Calculated properties

Measurements on MgC2O4 (phase not stated) find a formation enthalpy of -1269 kJ/mol (298 K).
Q: What does HSE06 give for MgC2O4 (P21/c)?
A: The ΔH$_f$ is -1.7 eV per atom.

Task: estimate the r²SCAN result for Th$_2$AsP$_2$ (P4/nmm).
Answer: total magnetic moment per atom 0.0 Bohr magnetons per atom

Q: What does PBE give for MnBe$_2$N$_2$ (C2/c)?
A: The ΔH$_f$ is -0.5 eV per atom.

Q: What does PBE give for SnKF$_5$ (C222$_1$)?
A: The ΔH$_f$ is -2.6 eV per atom.

Task: estimate the r²SCAN result for La2MgAl3 (P63/mmc).
Answer: ΔH$_f$ -0.4 eV per atom

Task: estimate the r²SCAN result for Heusler AlVFe$_2$.
Answer: computed E$_g$^dir 0.45 eV

Task: estimate the HSE06 result for AlBe$_2$LiO$_4$ (I$\bar{4}$).
Answer: computed E$_g$^dir 7.77 eV

Task: estimate the r²SCAN+rVV10 result for FeOBr (Pmmn).
Answer: maximum local moment m$_{max}$ 3.70 μ_B, spontaneous magnetization 0.00 T and ferromagnetic stabilization energy relative to the lowest competing magnetic order -177 meV per magnetic atom

Task: estimate the r²SCAN result for Mo$_3$B (Cmcm).
Answer: mean atomic volume 13 Å³ per atom

Task: estimate the PBE+U result for Co$_3$OF$_5$ (P1).
Answer: mean atomic volume 12 Å³ per atom

As measured, PbTiO3 (P4mm) has a volume of 12.67 Å³/atom (158 K, diffraction).
Task: estimate the PBE result for tetragonal PbTiO3 (P4mm).
Answer: mean atomic volume 14 Å³ per atom

In experiments on TaCsN2 (Fd-3m), the band gap is 2.2 eV (powder, diffuse reflectance).
Task: estimate the r²SCAN+rVV10 result for filled beta-cristobalite-type TaCsN$_2$.
Answer: computed band-gap energy 2.5 eV

Q: What does PBE give for RhPdLiF$_6$ (P$\bar{3}$1c)?
A: The ΔH$_f$ is -1.7 eV per atom.

In experiments on CuFeS2 (I-42d), the ordered moment is 3.85 μB (for Fe).
Task: estimate the r²SCAN result for CuFeS$_2$ (copper iron sulfide) (P2$_1$/c).
Answer: maximum local moment m$_{max}$ 3.26 μ_B, spontaneous magnetization 0.00 T and ferromagnetic stabilization energy relative to the lowest competing magnetic order -351 meV per magnetic atom

Task: estimate the r²SCAN+rVV10 result for Mg(O$_2$)$_2$ (magnesium superoxide) (Pna2$_1$).
Answer: ΔH$_f$ -0.9 eV per atom

Task: estimate the r²SCAN result for PdNa$_2$O$_3$ (C2/m).
Answer: mean atomic volume 11 Å³ per atom

When Mg(OH)Cl (phase not stated) is measured, the formation enthalpy is -2.074 eV/atom (298 K).
Task: estimate the PBE result for Mg(OH)Cl (magnesium hydroxychloride) (P6$_3$mc).
Answer: ΔH$_f$ -1.8 eV per atom

As measured, Nb2C (phase not stated) has a formation enthalpy of -195 kJ/mol (298 K).
Q: What does PBE give for β-diniobium carbide?
A: The ΔH$_f$ is -0.5 eV per atom.

Q: What does PBE give for Cs$_4$Cl$_3$ (P4/mmm)?
A: The calculated density is 2.90 g/cc, the formation energy with respect to competing phases is 28 meV per atom, the atomization energy per atom is 2.72 eV per atom and the total DOS at the Fermi energy is 0.17 per eV per atom.

Q: What does r²SCAN give for Lu$_2$CaO$_4$ (Cmcm)?
A: The ΔH$_f$ is -3.6 eV per atom.

Experiment gives LiO2 (Pnnm) a volume of 9.61 Å³/atom (diffraction).
Q: What does r²SCAN give for marcasite LiO2 (Pnnm)?
A: The mean atomic volume is 9 Å³ per atom.

Task: estimate the r²SCAN result for PtMg$_3$ (P6$_3$/mmc).
Answer: total magnetic moment per atom 0.0 Bohr magnetons per atom

Q: What does r²SCAN+D4 give for PCl$_3$ (phosphorus trichloride) (Pnma)?
A: The calculated density is 2.00 g/cc and the formation energy with respect to competing phases is 6 meV per atom.

Task: estimate the HSE06 result for Sr$_2$RbCsF$_6$ (R32).
Answer: computed band-gap energy 8.3 eV